Simulation summary

When a (100)-oriented surface of BaNi3P2 (C2/m, No. 12) (film thickness 13.2 Å) is calculated with DFT (r2SCAN), the calculated band gap is 0.00 eV.
When a neutral Fe-site vacancy (6-fold site) in FeCo2 (R3m, No. 160) (Fe-rich environment, 24 atoms per supercell) is calculated with PET-OMat-S (machine-learned potential), the defect formation energy is 0.41 eV.
When HfTiSi2 (C2, No. 5) is calculated with SevenNet-0 (machine-learned potential), the elastic Debye temperature is 379.8 K.
When a neutral Rh-on-Mg antisite defect in SrMgRh2Ge2 (P4mm, No. 99) (24-atom cell, chemical potentials of the pure elements) is calculated with SevenNet-0 (machine-learned potential), the defect formation energy is 1.15 eV.
When a neutral Ag-site vacancy in a sheet of AgBrCl (36-atom cell, chemical potentials of the pure elements) is calculated with DFT (r2SCAN), the defect formation energy is 1.70 eV.
We ran DFT (r2SCAN) on Ni substituting for Li in ferroelectric LiNbO3 (R3c) (1 in 8) and found that its lattice constant a is 5.138 Å, its lattice constant c is 13.92 Å, its mean distance from the doped site to its 6 nearest neighbours is 2.084 Å and its change in volume per atom is 0.287 %.
When the (100) surface of Au4In (I4/m) (9.9 Å film) is calculated with TM (remark: doubtful: it includes the strain energy of another functional's geometry), the surface energy is 1.31 J/m².
When substitutional Si on the P site (site 2 of 2) in Al7P2As3Sb2 (R3m, No. 160) (substituted fraction x = 1/8) is calculated with vdW-DF-cx (remark: doubtful: the moment doesn't fit the electron count, so bands are partly filled on this k-mesh), the net spin moment of the cell is 0.557 μB and the largest spin moment on one atom is 0.040 μB.
When a (010)-oriented surface of Pt2GeSi2 (P2_1/m, No. 11) (film thickness 3.6 Å) is calculated with TM (remark: doubtful: it includes the strain energy of another functional's geometry), the surface energy is 1.26 J/m².
When AuAg2S2 (I4/mmm) is calculated with DFT (r2SCAN), the density of states within about 0.2 eV of the Fermi level is 0.204 states/eV per atom.
We ran DFT (PBEsol) on a neutral interstitial Li atom in SrMoF6 (P312, No. 149) (24 atoms per supercell) and found that its calculated widest gap near the Fermi level is 4.246 eV and its calculated gap between filled and empty levels is 0.000 eV.
We ran r²SCAN+SOC on a neutral Au vacancy in Hf2ZrIrAu2Al3 (Amm2) (36-atom cell) and found that its density of states within about 0.4 eV of the Fermi level is 0.502 states/eV per atom.
When a neutral Ni-site vacancy in Co3Ni3Cu (P6_3/m, No. 176) (28 atoms per supercell) is calculated with DFT (PBEsol), the mean outward shift of the defect site's first shell of neighbours is -0.024 Å and the largest shift of a host atom is 0.034 Å.
We ran OFR2 on a neutral Si-on-Co antisite defect in Hf3Co2Ni4Si6 (C2/m, No. 12) (45 atoms per supercell) and found that its density of states within about 0.4 eV of the Fermi level is 0.492 states/eV per atom, its spin polarisation near the Fermi level is -11.82 %, its net spin moment of the cell is 5.269 μB and its largest spin moment on one atom is 0.711 μB.
When a (001)-oriented surface of UCrO4 (P2_1/c, No. 14) (film thickness 8.0 Å) is calculated with DFT (r2SCAN) (remark: doubtful), the largest spin moment on one atom is 2.847 μB.
When the (010) surface of Mg2CdZnSe4 (Cm) (10.4 Å film) is calculated with r²SCAN+D3(BJ) (remark: doubtful: it includes the strain energy of another functional's geometry), the surface energy is 0.53 J/m².
When Ag substituting for Zn in Mg2CdZnO4 (P-4m2) (1 in 8) is calculated with DFT (r2SCAN), the substitution energy is 4.13 eV.
When UN (Fm-3m, No. 225) is calculated with DFT (r2SCAN), the net moment is 0.80 μB per atom.
We ran DFT (r2SCAN) on the (110) surface of WO2 (Fm-3m) (6.9 Å film) and found that its surface energy is 1.03 J/m².
In the lab, CaAg2 (Imma) shows a volume of 23.05 Å³/atom (diffraction). We ran DFT (r2SCAN) on CaAg2 (C2/c, No. 15) and found that its volume is 23.1 Å³ per atom.
When bulk SiSe2 (phase not stated) is measured, the band gap is 2.4 eV. When a freestanding sheet of SiSe2 (P-4m2, No. 115) (N = 2 layers) is calculated with DFT (LDA), the calculated band gap is 0.94 eV.
When substitutional Hf on the Nb site (site 1 of 2) in NbSe2 (P6_3/mmc, No. 194) (substituted fraction x = 1/12) is calculated with HSE06+D3(BJ), the density of states within about 0.4 eV of the Fermi level is 0.473 states/eV per atom.
We ran SevenNet-0 (machine-learned potential) on S substituting for O (next to 1 Hf, 2 La and 1 Sr) in SrLa2HfO6 (R3) (1 in 18) and found that its substitution energy is 3.15 eV.
When Cd substituting for Ga (next to 1 Ga and 3 Te) in a sheet of Ga2TeS (1 in 18) is calculated with MS-PBEl (remark: doubtful: it includes the strain energy of another functional's geometry), the substitution energy is 0.82 eV.
When substitutional Ga on the In site in CuInSn (F-43m, No. 216) (doped with 25% gallium) is calculated with optPBE-vdW (remark: doubtful), the density of states within about 0.4 eV of the Fermi level is 0.354 states/eV per atom.
When Cd substituting for Ni in Ni3Si (Pm-3m) (1 in 24) is calculated with DFT (r2SCAN), the density of states within about 0.4 eV of the Fermi level is 0.490 states/eV per atom.
When the (110) surface of Ni2AgCu5 (Pmm2) (8.3 Å film) is calculated with DFT (r2SCAN), the surface energy is 1.53 J/m².
We ran DFT (PBEsol) on Sc2ZrNiCu2Ga3 (Amm2, No. 38) and found that its energy of formation is -0.58 eV per atom.
When a neutral Si interstitial in Zn2Si3O8 (C2/m, No. 12) (26-atom cell, chemical potentials of the pure elements) is calculated with optB88-vdW (remark: doubtful: it includes the strain energy of another functional's geometry), the defect formation energy is 3.53 eV.
When a freestanding sheet of Ga8Te3Se5 is calculated with revTPSS (remark: doubtful), the ionization potential is 5.61 eV.
We ran DFT (r2SCAN) on Mg2Ir5AlB2 (P4/mbm, No. 127) and found that its density of states within about 0.4 eV of the Fermi level is 0.267 states/eV per atom.
We ran DFT (PBEsol) on Sc2AlSi2 (C2/m, No. 12) and found that its density of states within about 0.4 eV of the Fermi level is 0.474 states/eV per atom.